First-principles data

When a Pb-on-Te substitution (site 4 of 5) in In7Te10 in R32 (1 in 20) is calculated with GW (G0W0@r2SCAN), the calculated max. energy gap near EF is 1.593 eV and the calculated E_gap (HOMO-LUMO) is 1.593 eV. When Ga substituting for Pt in a sheet of PtSe2 (1 in 12) is calculated with LDA, the calculated max. energy gap near EF is 1.269 eV and the calculated E_gap (HOMO-LUMO) is 0.000 eV. When Sb substituting for Se (3-fold site) in LaCuSe2 in P21/c (1 in 16) is calculated with HSE06, the calculated max. energy gap near EF is 1.205 eV and the calculated E_gap (HOMO-LUMO) is 0.000 eV. When NbVO5 in P21/m is calculated with MS0, the calculated max. energy gap near EF is 2.402 eV and the calculated E_gap (HOMO-LUMO) is 2.402 eV. When Ba2GaAsO in P-1 is calculated with HSE06, the calculated max. energy gap near EF is 0.382 eV and the calculated E_gap (HOMO-LUMO) is 0.382 eV. We ran HSE06 on ordered Cd0.25Hg0.5Zn0.25S in R3m and found that its calculated max. energy gap near EF is 1.259 eV and its calculated E_gap (HOMO-LUMO) is 1.259 eV. In the lab, undoped Ga2Se3 (β, Cc) shows a band gap of 1.98 eV (300 K, electrical). When I substituting for Se (site 2 of 3) in β-Ga2Se3 in Cc (1 in 30) is calculated with PBEsol, the calculated max. energy gap near EF is 1.042 eV and the calculated E_gap (HOMO-LUMO) is 0.000 eV. When undoped MgTe (F-43m) is measured, the band gap is 3.5 eV (quoted in the Experimental column of Table 1). We ran optPBE-vdW on a Sn-on-Te substitution in zinc-blende MgTe (1 in 27) and found that its calculated max. energy gap near EF is 1.144 eV and its calculated E_gap (HOMO-LUMO) is 0.000 eV. We ran B1WC on CaTl2Br4 in P-1 and found that its calculated max. energy gap near EF is 4.111 eV and its calculated E_gap (HOMO-LUMO) is 4.111 eV. Experiment gives undoped Cu3V2O8 (P-1) a band gap of 2.18 eV (powder, diffuse reflectance). We ran optPBE-vdW on a Si-on-vanadium substitution in mcbirneyite (Cu3V2O8) (1 in 4) (remark: doubtful: the moment doesn't fit the electron count, so bands are partly filled on this k-mesh) and found that its calculated max. energy gap near EF is 1.030 eV and its calculated E_gap (HOMO-LUMO) is 0.000 eV. We ran DD-PBE0 on chalcopyrite CuBSe2 in I-42d and found that its calculated max. energy gap near EF is 2.175 eV and its calculated E_gap (HOMO-LUMO) is 2.175 eV. We ran HISS on a neutral F interstitial in Ca2CrPO7 in Cm (33-atom cell) (remark: doubtful) and found that its calculated max. energy gap near EF is 2.102 eV. We ran LDA on Cs2TeO2F4 in C2/m and found that its calculated max. energy gap near EF is 3.066 eV and its calculated E_gap (HOMO-LUMO) is 3.066 eV. In the lab, GaP0.25As0.75 (alloy, F-43m) shows a band gap of 1.72 eV (film, photoluminescence). When ordered GaP0.25As0.75 in P3m1 is calculated with HSE06, the calculated max. energy gap near EF is 1.357 eV and the calculated E_gap (HOMO-LUMO) is 1.357 eV. When the neutral Ca vacancy in CaMg2MnSe4 in Fmmm (32-atom cell) is calculated with HSE06, the calculated max. energy gap near EF is 0.817 eV, the calculated E_gap (HOMO-LUMO) is 0.809 eV, the total spin moment ms of the cell is 0.000 Bohr magnetons and the largest single-site spin moment (m_max) is 4.468 Bohr magnetons. When CsAgO in I4/mmm is calculated with DD-PBE0, the calculated max. energy gap near EF is 3.645 eV and the calculated E_gap (HOMO-LUMO) is 3.645 eV. In experiments on undoped ZnS0.5Te0.5 (alloy), the band gap is 2.36 eV. We ran HSE06 on the neutral Te vacancy (site 2 of 2) in ordered ZnS0.5Te0.5 in R3m (32-atom cell) and found that its calculated max. energy gap near EF is 1.018 eV and its calculated E_gap (HOMO-LUMO) is 1.018 eV. Measurements on undoped La2Sn2O7 (pyrochlore, Fd-3m) find a band gap of 4.3 eV. When Ta substituting for La in La2Sn2O7 in Fd-3m (1 in 8) is calculated with vdW-DF-C09 (remark: doubtful: the moment doesn't fit the electron count, so bands are partly filled on this k-mesh), the calculated max. energy gap near EF is 2.600 eV and the calculated E_gap (HOMO-LUMO) is 0.000 eV. When Cl substituting for S in MgCd3S2Se2 in Fmm2 (1 in 8) is calculated with r²SCAN, the calculated max. energy gap near EF is 1.679 eV and the calculated E_gap (HOMO-LUMO) is 0.000 eV. We ran HSE12 on a Sc-on-Po substitution in PoSbBr in P3m1 (1 in 9) (remark: doubtful) and found that its calculated max. energy gap near EF is 0.603 eV and its calculated E_gap (HOMO-LUMO) is 0.603 eV. When the neutral S self-interstitial in ordered In0.875Ga0.125Se0.75S0.25 in P3m1 (48-atom cell) is calculated with r2SCANh, the calculated max. energy gap near EF is 1.513 eV and the calculated E_gap (HOMO-LUMO) is 1.513 eV. When a Cd-on-Ag substitution in ordered Rb1.5K0.5AgP in Pm (1 in 8) is calculated with r²SCAN, the calculated max. energy gap near EF is 1.237 eV and the calculated E_gap (HOMO-LUMO) is 0.000 eV. When a Br-on-S substitution (site 1 of 2) in ordered CdS0.5Se0.5 in P-1 (1 in 9) is calculated with HSE06, the calculated max. energy gap near EF is 0.667 eV and the calculated E_gap (HOMO-LUMO) is 0.000 eV. When Li4CuCl5 in R3m is calculated with BEEF-vdW, the calculated max. energy gap near EF is 2.125 eV and the calculated E_gap (HOMO-LUMO) is 2.125 eV.